Simulation summary

We ran HSE06 on NbHfB2 (Amm2) and found that its heat of formation is -0.86 eV atom⁻¹.
When Sc2AlN3 (P21/m) is calculated with HSE06 (remark: doubtful: it includes the strain energy of another functional's geometry), the heat of formation is -1.78 eV atom⁻¹.
When As1 Rh1 Te1 (P213, No. 198) is calculated with PET-MAD-S 1.6 (machine-learned potential), the heat of formation is -0.55 eV atom⁻¹.
We ran MS2 on Ca4H7F (P-43m) and found that its heat of formation is -1.06 eV atom⁻¹.
When Cu3 S4 Sb1 (P-43m, No. 215) is calculated with HSE06, the heat of formation is -0.32 eV atom⁻¹. In the lab, Cu3 S4 Sb1 (I-42m) shows a formation enthalpy of -248 kJ/mol (powder, 298 K, EMF).
When C3 Mo1 Ta2 W1 (R3m, No. 160) is calculated with OFR2 (remark: doubtful: it includes the strain energy of another functional's geometry), the heat of formation is -0.27 eV atom⁻¹.
We ran GGA-PBEsol on Hg2 Mg2 S5 Zn1 (R3m, No. 160) and found that its heat of formation is -0.79 eV atom⁻¹.
When S5 Se1 Sn3 (P3m1, No. 156) is calculated with GGA-PBEsol (remark: doubtful: it includes the strain energy of another functional's geometry), the heat of formation is -0.10 eV atom⁻¹.
When Ag1 W7 (C2/m, No. 12) is calculated with r2SCAN+SOC, the heat of formation is 0.32 eV atom⁻¹.
We ran r²SCAN on LiIn2NbO6 (R3) and found that its heat of formation is -2.24 eV atom⁻¹.
When Al3 In3 N2 Sb4 (P3m1, No. 156) is calculated with r²SCAN, the heat of formation is 0.07 eV atom⁻¹.
We ran BEEF-vdW on Fe3 O6 V1 (R3, No. 146) (remark: not the ground state) and found that its heat of formation is -1.54 eV atom⁻¹.